First-principles data

crystal & space group & system & functional & remark & result & experiment \\
\hline
beta-GaSe & P63/mmc & Ru substituting for Ga, 1 in 16 & DFT-PBEsol & doubtful: the moment doesn't fit the electron count, so bands are partly filled on this k-mesh & M$_{tot}$ per cell 0.779 Bohr magnetons; maximum site-projected spin moment 0.569 Bohr magnetons & - \\
ZrS$_2$Br$_2$ & - & neutral S on the Br site in a sheet, calculated in a cell of 30 atoms & DFT-PBEsol & doubtful & conduction band minimum below the vacuum level 5.78 eV & - \\
Zr$_3$PdAu$_2$Zn$_3$ & No. 189 & - & MACE-MPA-0 (machine-learned potential) & without LO-TO splitting & maximum zone-center phonon frequency (no LO-TO splitting) 183 cm-1 & - \\
Sn2Se3Te & Pm & sheet, 1 layer & r²SCAN+D3(BJ)-ATM+SOC & doubtful & conduction band minimum below the vacuum level 5.46 eV & - \\
Cu$_3$VS$_2$Te$_2$ & No. 35 & neutral Cu on the S site, 32-atom host supercell, chemical potentials taken from the elemental phases & DFT-PBEsol & - & formation energy 4.19 eV & - \\
BeSeO & No. 198 & - & DFT-HSE06 & - & calculated E$_{gap}$ 2.71 eV & - \\
PoSbBr & P3m1 & Ta substituting for Po, 1 in 9 & AM05+SOC & doubtful: the moment doesn't fit the electron count, so bands are partly filled on this k-mesh & M$_{tot}$ per cell 0.669 Bohr magnetons; maximum site-projected spin moment 0.301 Bohr magnetons; max. abs. orbital moment on a single atom 0.239 Bohr magnetons & - \\
Co$_5$NiAgCu & No. 3 & neutral Ag-site vacancy, 32-atom host supercell, chemical potentials taken from the elemental phases & DFT-PBEsol & - & formation energy 0.80 eV & - \\
ScCu$_2$Ag$_3$ & No. 44 & - & PET-MAD-S 1.6 (machine-learned potential) & doubtful: the cell and its end members may not have kept one structure & mixing energy relative to ScCu$_5$ and ScAg$_5$ in the F$\bar{4}$3m structure 3.600 meV/atom & - \\
Cd$_4$HgZnTe$_6$ & No. 8 & neutral interstitial H, 36-atom host supercell, chemical potentials taken from the elemental phases & vdW-DF3-opt2 & doubtful: it includes the strain energy of another functional's geometry & formation energy 1.36 eV & - \\
ZrFe3Ge2 & P63/mmc & neutral Fe vacancy (14-fold site), 36-atom cell & r²SCAN+rVV10 & doubtful & M$_{tot}$ per cell 38.49 Bohr magnetons & - \\
LaBiO$_2$Se(010) surface & No. 11 & 8.1-Å-thick slab & DFT-HSE06 & - & VBM depth below vacuum 4.78 eV & - \\
MnGeS$_4$ & No. 12 & sheet, 1L nanosheet & DFT-HSE06 & doubtful & calculated E$_{gap}$ 0.37 eV & - \\
Ni4In6BiSb & Amm2 & - & r²SCAN+rVV10 & - & volume per atom 18.6 Å³ per atom & - \\
ordered GeS$_{0.25}$Se$_{0.75}$ & No. 7 & Cl-on-Se substitution (site 2 of 3), 1/12 substitution & r²SCAN+rVV10 & - & calculated largest energy gap near the Fermi level 0.773 eV; calculated E$_{gap}$ (HOMO-LUMO) 0.000 eV & GeS0.25Se0.75 (alloy, Pnma): band gap 1.27 eV (nanostructure, diffuse reflectance) \\
AgAlSnSe$_4$ & No. 82 & P-on-Se substitution, 1/20 substitution & r²SCAN+rVV10 & - & M$_{tot}$ per cell 1 Bohr magnetons; maximum site-projected spin moment 0.438 Bohr magnetons & - \\